{"compound": "half-Heusler LiMgSb", "method": "evGW0", "calculated energy gap [eV]": 2.08}
{"compound": "Li2IrIn", "space_group": "F-43m", "method": "PBE", "cell volume per atom [A^3/atom]": 15.7, "observed": "Li2IrIn (Fm-3m): volume = 17.01 Å³/atom (diffraction)"}
{"compound": "NiGa2S4", "space_group": "P-3m1", "method": "r²SCAN", "maximum local magnetic moment [μ_B]": 1.44, "net magnetization [T]": 0.17, "E(lowest non-FM order) − E(FM) [meV per magnetic atom]": 0.0}
{"compound": "rhombohedral KPrZr2F12", "space_group": "R-3m, rhombohedral", "method": "PBE", "remark": "4f moments left out", "magnetic moment [μB/atom]": 0.00}
{"compound": "orthorhombic Y2HfO5", "space_group": "Cmcm, orthorhombic", "method": "HSE06", "calculated smallest valence-to-conduction band separation at the same k-point [eV]": 5.96, "mass density [g cm⁻³]": 5.87}
{"compound": "orthorhombic MnCrTe2I", "space_group": "Pnma, orthorhombic", "method": "r²SCAN+rVV10", "mass density [g cm⁻³]": 5.93, "energy above the lowest-energy combination of other phases [meV atom⁻¹]": 32, "cohesive energy (E_coh) [eV/atom]": 3.29}
{"compound": "orthorhombic LiNiMnO4", "space_group": "Imma, orthorhombic", "system": "double counting: following, kelvin: 600", "method": "PBEsol+DMFT at 600 K, paramagnetic", "max. long-lived local moment mz (DMFT, PM phase) [μ_B]": 2.9, "maximum root-mean-square z component of the instantaneous local moment in DMFT [μ_B]": 3.12}
{"compound": "orthorhombic Li3MnCu2", "space_group": "Pmmn, orthorhombic", "method": "r²SCAN", "magnetic moment [μB/atom]": 0.00}